## TiMg (space group No. 166)
PET-OMat-S (machine-learned potential) results
lowest optical phonon at the zone centre (negative if imaginary): 127.4 cm⁻¹

## Pb₂SSe, free-standing 2D crystal
PBEsol results
remark: without LO-TO splitting
top optical phonon: 244 cm-1

## ZrHfGe₂O₈ (space group No. 3)
PBE results
mean electron mass: 0.64 m_e

## NiLa₂SiTe₆ (space group No. 123)
PBEsol results
volume: 27.5 Å³/atom

## SnCdO₂ (space group No. 129)
vdW-DF-cx results
energy of formation: -1.13 eV/atom

## antiperovskite GaFe₃N, spins ferromagnetic
r2SCAN results
remark: doubtful: it includes the strain energy of another functional's geometry
energy of formation: -0.05 eV/atom

## RuPbBa₂O₆ (space group No. 12)
PBE results
density of states within about 0.2 eV of the Fermi level: 0.332 states/eV per atom
spin polarisation near the Fermi level: -13.89 %
largest spin moment on one atom: 1.173 μB

## Co₈Si₃Ge (space group No. 6), -3% uniaxial strain along [010]
MACE-MPA-0 (machine-learned potential) results
volume: 10.8 Å³/atom

## In3AsSb2 (space group Imm2), +0.75% uniaxial strain along [100]
PBE results
remark: without LO-TO splitting
top optical phonon: 194 cm-1

## Zn₂GeSiN₄ (space group No. 7), +2.4% uniaxial strain along [001]
PBEsol results
energy relative to the unstrained cell: 5.413 meV/atom
uniaxial stress, positive in tension: 6.853 GPa

## wurtzite SiC, -0.5% uniaxial strain along [11-20]
SevenNet-l3i5 (machine-learned potential) results
lowest optical phonon at the zone centre (negative if imaginary): 236.0 cm⁻¹

## ZrCdCSe (space group No. 156), on the lattice of MgZrCSe
HSE06@PBE results
calculated smallest direct gap: 1.414 eV

## orthorhombic tridymite (SiO₂) (space group No. 20), +1% biaxial strain in the (001) plane
BKS (force field) results
remark: without LO-TO splitting
top optical phonon: 1268 cm-1
experiment: unstrained SiO2 (rutile (stishovite), P42/mnm): highest zone-centre phonon 967 cm⁻¹ (Raman scattering)

## Ti₂SrPbO₆ (space group No. 38)
HSE06 results
calculated smallest direct gap: 3.804 eV

## GaScY₆N₈ (space group No. 12)
RPBE results
hole mass (harmonic mean over directions): 0.424 m_e

## MoAsBr (space group R3m)
PBE+D3(BJ) results
lattice constant a: 3.260 Å
lattice constant c: 19.31 Å
density: 7.029 g/cm³
mean distance to the nearest neighbour: 2.566 Å
shortest distance from Br to its first shell of neighbours: 2.588 Å
longest distance from Br to its first shell of neighbours: 2.588 Å

## CrCo₄SrO₇ (space group No. 36)
PBE+U results
net moment: 0.15 μB/atom

## MgAlCH (space group No. 123), +0.75% uniaxial strain along [110]
RPBE results
remark: without LO-TO splitting
top optical phonon: 902 cm-1

## GeSi3O8 (space group P321), P321 order with 50% unlike pairs
PBEsol results
energy relative to the P3 order: 0.045 meV/atom

## Ag3PS4 (space group Pmn21), +3.6% biaxial strain in the (001) plane
r2SCAN results
lattice constant a: 7.892 Å
lattice constant b: 7.183 Å
lattice constant c: 6.221 Å
density: 4.547 g/cm³
mean distance to the nearest neighbour: 2.249 Å
shortest distance from P to its first shell of neighbours: 2.047 Å
experiment: Ag3PS4 (Pmn21): a = 7.647, b = 6.858, c = 6.506 Å (diffraction, on the paper's own axes)

## SnPbCSe (space group No. 160)
LDA results
hole mass (harmonic mean over directions): 0.569 m_e

## Ru₉Mo (space group No. 187), -1.5% biaxial strain in the (0001) plane, other dimensions held
PET-OMat-S (machine-learned potential) results
energy relative to the unstrained cell: 14.09 meV/atom
mean in-plane stress, positive in tension: -11.22 GPa

## HfTiC₂ (space group No. 166)
rSCAN results
density of states within about 0.2 eV of the Fermi level: 0.129 states/eV per atom

## ZnMgO₂ (space group No. 8)
rigid-ion Morse (force field) results
bulk modulus: 134 GPa